r2SCAN gives CaPtGa2 [Cmcm, #63] a volume of 19 Å³ per atom.
r2SCAN gives Zr2Pd2In [P4/mbm, #127] a volume of 19 Å³ per atom.
r2SCAN gives ZnIn3 [Pnma] a volume of 24 Å³ per atom.
r2SCAN gives Sc6Ga2C [Fm-3m, #225] a volume of 19 Å³ per atom.
r2SCAN+rVV10 gives PuCdSb2 [P4/nmm, #129] a volume of 26 Å³ per atom.
r2SCAN+rVV10 gives Cs2MgCd2Te4 [C2/m, #12] a volume of 36 Å³ per atom.
r2SCAN gives CsBa2IO6 [R-3] a volume of 19 Å³ per atom.
r2SCAN predicts that Sc12Fe6Sb [Im-3] has a volume of 20 Å³ per atom.
r2SCAN gives TlMnHfS3 [Cmcm, #63] a volume of 22 Å³ per atom.
Measurements on NH4FeMo2O8 (Pnma) find a volume of 11.49 Å³/atom (293 K, diffraction). r2SCAN+U gives NH4FeMo2O8 [Pnma, #62] a volume of 11 Å³ per atom.
r2SCAN predicts that PuPdSn [P63/mmc, #194] has a volume of 21 Å³ per atom.
r2SCAN+rVV10 gives C13H14N2O3 [P-1, #2] a volume of 9 Å³ per atom.
r2SCAN+rVV10 gives AuBi3 [P21/m, #11] a volume of 29 Å³ per atom.
r2SCAN gives Ca6Rh2Pt [Immm] a volume of 26 Å³ per atom.
r2SCAN gives TiPdAl2 [P4/mmm] a volume of 15 Å³ per atom.
r2SCAN+rVV10 gives ordered Cs0.25Rb0.75H [I4/mmm, #139] a volume of 28 Å³ per atom.
r2SCAN gives Sc6NiZn5 [Cmmm, #65] a volume of 18 Å³ per atom.
r2SCAN+rVV10 predicts that Hg2Te2Cl [P-1, #2] has a volume of 32 Å³ per atom.
r2SCAN predicts that Na4NpTa3N8 [R-3m, #166] has a volume of 13 Å³ per atom.
r2SCAN+U+rVV10 predicts that Sr3VBr8 [C222] has a volume of 37 Å³ per atom.
r2SCAN+U gives NiCo3O8 [C2/m, #12] a volume of 10 Å³ per atom.
r2SCAN gives HfNb2Ru5B2 [Cmmm] a volume of 13 Å³ per atom.
Experimentally, Co2Si (Pnma) has a volume of 10.89 Å³/atom (diffraction). r2SCAN predicts that Co2Si [Pnma] has a volume of 10 Å³ per atom.
r2SCAN+U+rVV10 gives MnFeCl4 [C2/m] a volume of 22 Å³ per atom.
r2SCAN predicts that Ra4GdIr3O12 [R-3m, #166] has a volume of 15 Å³ per atom.
r2SCAN predicts that YPt6Ga4 [P-6m2] has a volume of 16 Å³ per atom.
r2SCAN gives NaBa2Fe2N3 [C2/c, #15] a volume of 18 Å³ per atom.
r2SCAN+rVV10 predicts that PbBiBS4 [P21, #4] has a volume of 23 Å³ per atom.
r2SCAN gives CsNa(SH)2 [I4/m] a volume of 23 Å³ per atom.
r2SCAN+rVV10 predicts that Cs2US4 [I4/mmm, #139] has a volume of 33 Å³ per atom.
r2SCAN gives Ca2MgSn [Fm-3m, #225] a volume of 28 Å³ per atom.
r2SCAN+rVV10 gives KTaSBr4 [C2] a volume of 30 Å³ per atom.